L10 CoPt; WC; density of states within about 0.2 eV of the Fermi energy 1.152 states/eV per atom; avg. Fermi velocity v$_F$ 3.700 10⁵ m/s; electron spin polarization in an energy window around E$_F$ -63.77 %; largest single-site spin moment (m$_{max}$) 1.923 μB [experiment: ordered moment 1.7 μB (for Co, on a powder)]
elpasolite Rb$_2$NaFeF$_6$, Ba replacing Rb (BaRb), substituted fraction x = 1/8; DFT-PBE; net spin magnetization integrated over the cell 19 μB; largest single-site spin moment (m$_{max}$) 4.051 μB
bismuth phosphide (11$\bar{2}$0) surface (R3m, rhombohedral), 12.2 Å thick; PW91; electron affinity χ 4.34 eV
low-cristobalite gallium orthophosphate; PBE+D3; calculated lowest direct bandgap 4.608 eV [experiment: GaPO4 (P3121): band gap 7.1 eV]
karrooite (MgTi2O5) (Cmcm), (001) surface, 10.1 Å film; r²SCAN+rVV10; electron affinity χ 3.82 eV
SnGe$_2$ (11$\bar{2}$0) surface (P3m1, trigonal), 6.4 Å film with H-terminated surfaces; DFT-PBE; E$_{vac}$ − E$_{VBM}$ 4.67 eV
Ca$_3$Cu$_2$O$_4$Cl$_2$ (I4/mmm, tetragonal), neutral F in an interstitial position (F$_{\mathrm{i}}$), calculated in a cell of 44 atoms; DFT (LDA); density of states within about 0.4 eV of the Fermi energy 0.153 states/eV per atom
Ni3Fe, (111) film, about 8 Å thick; revPBE; work function Φ 4.62 eV
monteponite (cadmium(II) oxide); DFT-PBE; a-axis lattice constant 4.768 Å; calculated density 7.870 g/cm3; mean NN distance 2.384 Å; mean separation ⟨d⟩ between cadmium and its 6 closest neighbors 2.384 Å [experiment: a = 4.695 Å (298 K), density 8.15 g/cm³ (293 K, crystalline)]
PdNiP (P31m), neutral C interstitial, 27-atom cell; LAK; density of states within about 0.4 eV of the Fermi energy 0.477 states/eV per atom
Nb$_2$Se$_3$SBr$_4$ (Cm, monoclinic); DFT-PBE (remark: doubtful: it includes the strain energy of another functional's geometry); ΔH$_{mix}$ relative to NbSe$_2$Br$_2$ (C2/m) and NbS$_2$Br$_2$ (C2/m) 6.87 meV/atom
GeSb$_2$Se$_2$Te$_2$ (R3m, rhombohedral); rev-vdW-DF2; enthalpy of formation -0.17 eV atom⁻¹
ordered Ga$_{0.2}$Al$_{0.8}$P$_{0.2}$Sb$_{0.8}$ (R3m, rhombohedral); DFT-PBEsol (remark: doubtful: the gap is so narrow that the bands may be crossed or inverted); calculated energy gap 0.11 eV
InGa$_2$Se$_2$S (Cm, monoclinic); PET-OMAD-S+D3(BJ) (machine-learned potential); enthalpy of formation -0.54 eV atom⁻¹
TaZrTe$_4$ (P2/m, monoclinic); DFT-PBEsol; density of states within about 0.4 eV of the Fermi energy 0.501 states/eV per atom
vacancy-ordered double perovskite cesium hexaiodoplatinate; HSE06@PBE; calculated energy gap 1.27 eV [experiment: band gap 1.3 eV (powder, experimental gap)]